Calculated properties

Crystal & Space group & System & Functional & Atomic volume [Å³ per atom] & observed \\
\hline
Cs2CdS2 & Ibam & - & DFT (r2SCAN) & 35.3 & - \\
AgSc2AsSe2 & I-4m2 & - & WC & 27.1 & - \\
PAuF6 & Fm-3m & - & DFT-PBEsol & 17.6 & - \\
Ga5H9 & I4mm & - & PET-MAD-S 1.6+D3(BJ) (machine-learned potential) & 17.2 & - \\
In3Al2P3As2 & R3m & -2.4% equibiaxial strain in (0001) & DFT-PBEsol & 23.6 & - \\
LaZnGeI & R-3m & - & rev-vdW-DF2 & 29.1 & - \\
C18H8N4O2 & C2/m & -2% uniaxial strain along [100] & SevenNet-0+D3(BJ) (machine-learned potential) & 9.4 & unstrained C18H8N4O2 (C2/m): volume 10.04 Å³/atom (296 K, diffraction) \\
Hf3NbCN3 & Amm2 & - & TM & 11.5 & - \\
Zr3Pt2NiGe3 & P3m1 & -0.5% equibiaxial strain in (11-20) & r2SCAN+SOC & 18.5 & - \\
Sr3NiN2O & P4/mmm & +0.75% equibiaxial strain in (001) & DFT (r2SCAN) & 18.2 & - \\
BiTe & Fm-3m & - & GFN1-xTB (tight binding) & 30.5 & volume 33.85 Å³/atom (diffraction) \\
Pb3SnCd2Te6 & P-3m1 & ordering with P-3m1 symmetry, 17% of pairs unlike & MACE-MPA-0 (machine-learned potential) & 32.6 & - \\
Nb2Re2S5Te3 & P3m1 & -2% equibiaxial strain in (0001) & r2SCAN+D3(BJ) & 20.1 & - \\
C10H7As3 & P-1 & - & HSE06+D3 & 13.8 & - \\
SmScSi & I4/mmm & +1.2% equibiaxial strain in (100) & DFT-PBEsol & 23.8 & unstrained SmScSi (I4/mmm): volume 23.48 Å³/atom (diffraction) \\
MgCd2HgS4 & I-42m & - & vdW-DF3-opt2 & 24.7 & - \\